DFT results

formula; space group; system; lab value; functional; remark; result
PbTiBa2O6; P4/mmm; -; -; MACE-MPA-0+D3(BJ) (machine-learned potential); -; lowest optical phonon at the zone centre (negative if imaginary) -311.0 cm⁻¹
open-framework Si (Si24); Cmcm; -; "Si (Fd-3m): shear modulus 66.7 GPa (298 K, Voigt-Reuss-Hill average), Young's modulus 160 GPa (300 K, nominal value), Poisson's ratio 0.23 (polycrystal); Si (cubic, Fd-3m): Knoop hardness 1150 kgf/mm² (298 K)"; GGA-PBE; -; "shear modulus (Hill average) 47.24 GPa; Young's modulus (Hill average) 117.7 GPa; energy relative to the lonsdaleite structure 79.16 meV/atom; Poisson's ratio (Hill average) 0.246; Vickers hardness (empirical estimate) 7.134 GPa"
InNiCo2; I4/mmm; +2.4% (001) biaxial strain, out-of-plane dimension fixed; -; r²SCAN; -; "density of states within about 0.2 eV of the Fermi level 0.727 states/eV per atom; mean Fermi velocity 3.723 10⁵ m/s; spin polarisation near the Fermi level -54.29 %; largest spin moment on one atom 1.892 μB"
InCuAg; P3m1; -; -; DFT-LDA; doubtful; mean Fermi velocity 10.63 10⁵ m/s
Ba2CuWO6; I4/mmm; -; -; RPBE; -; net moment 0.0 μB/atom
SiGe; P3m1; -; -; GFN1-xTB (tight binding); -; elastic Debye temperature 386.8 K
HfPbCSn; P3m1; -; -; MACE-MPA-0 (machine-learned potential); without LO-TO splitting; top optical phonon 570 cm-1
potassium antimonide; P6_3/mmc; at 4 GPa; K3Sb (P63/mmc) at ambient pressure: volume 42.02 Å³/atom (diffraction); r²SCAN; -; volume 35 Å³/atom
Cd2CuAuSi2; F222; -; -; AM05; doubtful: it includes the strain energy of another functional's geometry; energy of formation 0.2 eV/atom
R-phase bismuth ferrite; -; -; -; HSE; -; calculated band gap 3.3 eV
bcc iron; -; -; C12 141 GPa (α, single crystal), C44 116 GPa (bcc, 250 K), ordered moment 2.2 μB (for Fe, neutron scattering); GGA-PBE; -; "elastic constant C12 150.7 GPa; elastic constant C44 105.6 GPa; largest spin moment on one atom 2.206 μB"
AgTaO3; R-3c; -; -; HSE; -; calculated band gap 3.2 eV
SnSi4C5; P3m1; -; -; GGA-PBE; -; mean electron mass 0.41 m_e
AlPN2; -; nanosheet; -; r²SCAN; -; ionization energy 6.2 eV
rock-salt lanthanum monosulfide; Fm-3m; -; -; DFT-LDA; without LO-TO splitting; top optical phonon 276 cm-1
IrAgNiAl9; P4mm; -; -; GGA-PBEsol; -; "density 5.609 g/cm³; mean distance to the nearest neighbour 2.702 Å; lattice constant a 3.897 Å; lattice constant c 11.73 Å; mean distance from the Ni site to its 12 nearest neighbours 2.713 Å"